Compound, Symmetry, Functional, Remark, Static dielectric constant, lab value
BiTeI, P3m1, RPBE, it relaxed far from the starting structure, 20.4, -
Ta2MgO6, P42/mnm, r²SCAN0, -, 28.5, "static permittivity = 30.3 (ceramic, at microwave frequency)"
bismuthinite (Bi2S3), -, revPBE+D3, -, 65.9, static permittivity = 100 (single crystal)
WNiO4, P2/c, PBE0, -, 14.7, "static permittivity = 13.6 (298 K, eps22, at 5-500 kHz)"
chalcopyrite CdGeP2, -, DFT (r2SCAN), -, 13.2, static permittivity = 12.02 (chalcopyrite)
BeAlSiO5H, P21/c, PBE0, -, 6.5, "static permittivity = 6.64 (a mean over directions, by parallel-plate capacitance, on a single crystal)"
1T-ZrS2, P-3m1, r²SCAN0, -, 25.1, "static permittivity = 34.5 (in the basal plane, infrared reflectivity)"
diamond cubic Si, Fd-3m, B3LYP, -, 10.9, static permittivity = 11.9 (DC)
NaV2O5, Pmmn, PBE+D3, -, 11.9, "static permittivity = 15 (single crystal, along b, far-infrared interference fringes at 1.2 THz)"
ilmenite TiNiO3, R-3, revPBE+D3, D3 may have made this false, 25.0, static permittivity = 18 (ceramic)
Cr2CdSe4 spinel, -, PBE+D3, D3 may have made this false, 15.0, "static permittivity = 10.27 (spinel, 79 K)"
bromellite (BeO), -, r²SCAN+rVV10, -, 6.9, static permittivity = 6.5 (298 K)
α-SnS, Pnma, DFT (PBE), -, 29.6, "static permittivity = 32 (orthorhombic, distorted NaCl)"
SmScO3, Pnma, B3LYP, -, 24.9, static permittivity = 24 (capacitance at room temperature)
ZnTe, -, revPBE, -, 12.3, "static permittivity = 10.4 (cubic, 300 K)"
B2 CsCl, -, PBE0, -, 9.0, static permittivity = 7.2 (infrared reflectivity oscillator fit)
rynersonite (Ta2CaO6), -, r²SCANh, -, 38.5, Ta2CaO6 (phase not stated): static permittivity = 21.2 (microwave dielectric ceramic)
rocksalt CoO, Fm-3m, "r²SCAN+U, with HSE06's ε∞", -, 13.7, "static permittivity = 12.9 (298 K, at 100 Hz to 10 GHz)"
LaPO4, P21/c, PBE+D3, -, 12.9, "static permittivity = 11.1 (ceramic, at microwave frequency)"
scheelite-type MoSrO4, -, DFT (LDA), -, 9.8, "static permittivity = 9.49 (ceramic, microwave frequency)"
BaSO4, Pnma, PBE+D3, -, 13.0, "static permittivity = 7.3 (barite, powder, commercial mineral filler)"
Mo3K2O10, C2/c, HSEsol, -, 9.1, "static permittivity = 5.6 (ceramic, microwave frequency, sintered at 520 °C)"
Ba5Nb4O15, P-3m1, r²SCANh, -, 71.1, "static permittivity = 39 (powder, microwave resonator)"
CsCl-type CsBr, Pm-3m, BLYP, -, 12.2, "static permittivity = 6.74 (CsCl structure, 350 K)"